Computed values

compound	symmetry	case	functional	remark	top zone-centre optical mode [cm^-1]	experiment
SbTaO4	I41/a	-	HSE06	without LO-TO splitting	808	-
Pb3GeSSe3	Cm	on the lattice of Pb3SnSSe3	PET-MAD-S 1.6 (machine-learned potential)	without LO-TO splitting	186	-
zinc-blende SiGe	-	uniaxially strained by +3.6% along [001]	PBEsol	without LO-TO splitting	404	Si0.5Ge0.5 (diamond-type random alloy, Fd-3m): highest zone-centre phonon 490 cm⁻¹ (film, 300 K, Raman scattering)
ZnSiN2	R3m	-	PET-OMat-S (machine-learned potential)	without LO-TO splitting	984	-
Ag2CdSiSe4	I-42m	-	PBEsol	without LO-TO splitting	399	-
orthorhombic La2MgSc	No. 25	-	HSE06	without LO-TO splitting	200	-
trigonal LuLiSTe	No. 156	-	WC	without LO-TO splitting	403	-
orthorhombic PtMn2B2	No. 65	-	MACE-MPA-0 (machine-learned potential)	doubtful: it relaxed to a cell whose proportions differ from the given one's by over 8%; without LO-TO splitting	786	-
rhombohedral ZnCd3SeTe3	No. 160	biaxially strained by -2.25% in the (10-10) plane	Stillinger-Weber (force field)	without LO-TO splitting	292	-
CsCl-type RuSi	-	shear strain of +3.38% between the [110] and [001] directions	HISS	without LO-TO splitting	281	-
rhombohedral TiPbSc2O6	No. 146	-	MACE-MPA-0 (machine-learned potential)	without LO-TO splitting	619	-
tetragonal AlNaI4	No. 82	-	HSE06	without LO-TO splitting	339	-
hexagonal AcCsSe2	No. 194	biaxially strained by -0.8% in the (11-20) plane	PBEsol	without LO-TO splitting	165	-
L12 SnPt3	No. 221	biaxially strained by -2% in the (001) plane	PET-OMat-S (machine-learned potential)	without LO-TO splitting	177	-
tetragonal Y2Si	No. 140	-	MACE-MPA-0 (machine-learned potential)	without LO-TO splitting	180	-
tetragonal NiRh2ScB	No. 123	-	rev-vdW-DF2	without LO-TO splitting	623	-
tetragonal Au8Mo	No. 139	-	PET-OMat-S (machine-learned potential)	without LO-TO splitting	151	-
cubic CdCu4Sc	No. 216	with the lattice vectors of ScCu4In	PET-OMAD-S (machine-learned potential)	without LO-TO splitting	299	-
CsSrInCl6	P312	-	PET-MAD-S 1.6 (machine-learned potential)	without LO-TO splitting	267	-
triclinic Ga2CaS3Se	No. 1	-	PBEsol	without LO-TO splitting	370	-
tetragonal Pt8Mo	No. 139	-	GFN1-xTB (tight binding)	without LO-TO splitting	136	-
In2Sn	C2/m	-	HSE06	doubtful: it relaxed to a cell whose proportions differ from the given one's by over 8%; without LO-TO splitting	114	-
Hf2PtSe6	P-3m1	on the lattice of Hf2PtS6	r2SCAN+D3(BJ)	without LO-TO splitting	256	-
KMg4Bi3	R-3m	-	r2SCAN	without LO-TO splitting	288	-
monoclinic AlGa2InP4	No. 12	-	r2SCAN	without LO-TO splitting	321	-
monoclinic CsHF	No. 12	at p = 1.5 GPa	PBEsol	without LO-TO splitting	3958	-
trigonal Zn4CdMgTe6	No. 156	-	PBEsol	without LO-TO splitting	283	-
SrRhSi6	P4/mmm	-	PBEsol	without LO-TO splitting	447	-
Cs2PbCl2At2	I4/mmm	at 6 GPa	PBEsol	without LO-TO splitting	246	-
trigonal HfSSe	No. 156	biaxially strained by +2% in the (0001) plane	r2SCAN+D3(BJ)	without LO-TO splitting	310	-
rhombohedral SnSrTe2	No. 166	-	r2SCAN	without LO-TO splitting	134	-
monoclinic SnGe3SeTe3	No. 6	biaxially strained by -1% in the (001) plane	r2SCAN+rVV10	without LO-TO splitting	214	-